First-principles data

Sc₈CuIn₃ in P6₃mc, #186 by r2SCAN => modulus of elasticity in shear 42.2 GPa, elastic modulus (E) 106 GPa, Poisson's ratio σ 0.25, density ρ 4.78 g/cm³, bulk modulus (K) 71.7 GPa, elastic anisotropy index Aᵁ 0.09
Nb4Au in Fmmm by r2SCAN => modulus of elasticity in shear 43.0 GPa, elastic modulus (E) 119 GPa, Poisson's ratio σ 0.39, density ρ 10.6 g/cm³, bulk modulus (K) 177 GPa, elastic anisotropy index Aᵁ 0.35
C₇H₈ClN₃O₄ in Cc, #9 by r2SCAN+rVV10 => modulus of elasticity in shear 6.5 GPa, elastic modulus (E) 17.1 GPa, Poisson's ratio σ 0.31, density ρ 1.70 g/cm³, bulk modulus (K) 14.0 GPa, elastic anisotropy index Aᵁ 2.8
2H-cuprous ferrite by r2SCAN+U => modulus of elasticity in shear 52.6 GPa, elastic modulus (E) 142 GPa, Poisson's ratio σ 0.35, density ρ 5.50 g/cm³, bulk modulus (K) 149 GPa, elastic anisotropy index Aᵁ 2.6 [expt.: CuFeO2 (3-layer polytype, R-3m): bulk modulus = 156 GPa (powder, high-pressure XRD to 10 GPa); CuFeO2 (delafossite, R-3m): density = 5.41 g/cm³]